First-principles data

## hexagonal Hf6AlBSb (space group P-6, hexagonal)
DFT-r2SCAN results
remark: doubtful: it includes the strain energy of another functional's geometry
formation enthalpy: -0.50 eV atom⁻¹

## orthorhombic InAl2P3 (space group Pmm2, orthorhombic), +3% [010] uniaxial strain
DFT-PBE results
cell volume per atom: 22.8 Å³ per atom

## rocksalt YbO
DFT-PBE results
direction-averaged optical dielectric constant: 3.900
n_∞ (orientational average): 1.975
optical birefringence (extraordinary minus ordinary): 0.000

## tetragonal Y6InC2Pb (space group P4/mmm, tetragonal)
DFT (LDA) results
density: 6.545 g cm⁻³
mean NN distance: 2.602 Å
unit-cell parameter a: 4.814 Å
c lattice constant: 9.626 Å
mean distance between the indium site and the 12 closest atoms: 3.388 Å

## orthorhombic Pb2SbNbO6 (space group Pmm2, orthorhombic)
LAK results
theoretical E_g (direct): 1.397 eV

## fcc Li
PET-MAD-S 1.6 (machine-learned potential) results
cell volume per atom: 21.0 Å³ per atom
measured: volume = 21.35 Å³/atom (diffraction)

## NaZnHBr2 (space group Pmmm), at 5 GPa
DFT-PBEsol results
effective mass of electrons: 0.66 m_0

## monoclinic B2NAs (space group Pm, monoclinic), under +3% shear between [001] and [010]
DFT-r2SCAN results
mean NN distance: 1.682 Å
minimum first-shell coordination distance d_min of As: 1.928 Å
largest As–ligand distance in the first coordination shell: 2.287 Å

## trigonal In2Ga6Se5S3 (space group P3m1, trigonal), under 1 GPa
PET-OMat-S+D3(BJ) (machine-learned potential) results
cell volume per atom: 23.8 Å³ per atom

## Pt3GeSe4, ultrathin sheet
DFT-PBEsol results
remark: doubtful: it includes the strain energy of another functional's geometry
formation enthalpy: 0.13 eV atom⁻¹

## FeSe, ultrathin sheet, biaxial in-plane strain ε = +1.6%
DFT-PBE results
remark: doubtful
average DOS within approximately ±0.2 eV of the Fermi level: 0.639 states/eV per atom
energy difference ΔE with respect to the unstrained lattice: 3.866 meV atom⁻¹
average in-plane stress σ_2D (+ tensile, − compressive): 1.227 N/m

## cubic CsBr (space group Pm-3m, cubic), at the lattice parameters of CsCl
HSE06@PBE results
theoretical E_g (direct): 5.734 eV
measured: unstrained CsBr (Pm-3m): band gap = 7.3 eV

## rhombohedral ordered Ge0.125Si0.875 (space group R3m, rhombohedral), -3% [0001] uniaxial strain
DFT-PBEsol results
remark: doubtful: the gap is so narrow that the bands may be crossed or inverted
theoretical E_g (direct): 0.747 eV

## HfSeTe, ultrathin sheet
MACE-MPA-0 (machine-learned potential) results
softest optical mode frequency at q = 0 (negative if unstable): 98.93 cm-1

## VCrCl6, sheet, +1% uniaxial strain in its plane, at right angles to a shortest lattice vector, other dimensions held
DFT-HSE06 results
remark: doubtful: a control may not isolate what it is meant to, or may not be quite as described
electron affinity: 4.96 eV

## tetragonal BaMnSb2 (space group I4/mmm, tetragonal)
HSEsol results
maximum spin magnetic moment on a single atom: 4.234 μB
measured: ordered moment = 3.95 μB (for Mn, at 4 K, by neutron diffraction, on a single crystal)

## rhombohedral CuAsF4 (space group R-3m, rhombohedral)
DFT-r2SCAN results
theoretical E_g (direct): 0.922 eV

## KLaO2 (space group R-3m)
DFT-PBEsol results
softest optical mode frequency at q = 0 (negative if unstable): 88.73 cm-1

## cubic PbZr3O4F6 (space group Fm-3m, cubic), under 8 GPa
DFT-r2SCAN results
softest optical mode frequency at q = 0 (negative if unstable): 67.04 cm-1

## AgSbTi2O6 (space group R3), -2.25% biaxial strain in the (0001) plane
MACE-MPA-0 (machine-learned potential) results
remark: doubtful: it relaxed to a cell whose proportions differ from the given one's by over 8%
cell volume per atom: 14.4 Å³ per atom

## hexagonal CuSn3 (space group P6_3/mmc, hexagonal)
DFT-PBEsol results
unit-cell parameter a: 7.478 Å
c lattice constant: 3.897 Å
density: 7.385 g cm⁻³
mean NN distance: 2.718 Å
shortest Sn–X distance (X any atom): 2.718 Å

## Au3Ag4In5 (space group Cm), -0.75% biaxial strain in the (010) plane
DFT-PBEsol results
cell volume per atom: 19.5 Å³ per atom

## Mo2SeTe3 (space group P3m1), +2.4% biaxial strain in the (0001) plane, other dimensions held
DFT (LDA) results
effective mass of electrons: 0.78 m_0

## rutile NiF2 (space group P42/mnm)
DFT-PBE results
Voigt–Reuss–Hill shear modulus: 40.60 GPa
Hill Young's modulus E_H: 108.2 GPa
maximum spin magnetic moment on a single atom: 1.608 μB
Poisson's ratio ν_H in the Hill approximation: 0.333
v_L (polycrystal): 5.902 km/s
measured: shear modulus = 45.9 GPa (rutile, 300 K, Hill average from single-crystal elastic constants, ultrasonic pulse), ordered moment = 1.99 μB (for Ni, at a low temperature), Poisson's ratio = 0.331 (rutile, 300 K, Hill average from single-crystal elastic constants, ultrasonic pulse), longitudinal speed of sound = 6.147 km/s (rutile, 300 K, isotropic Hill average from single-crystal elastic constants, ultrasonic pulse)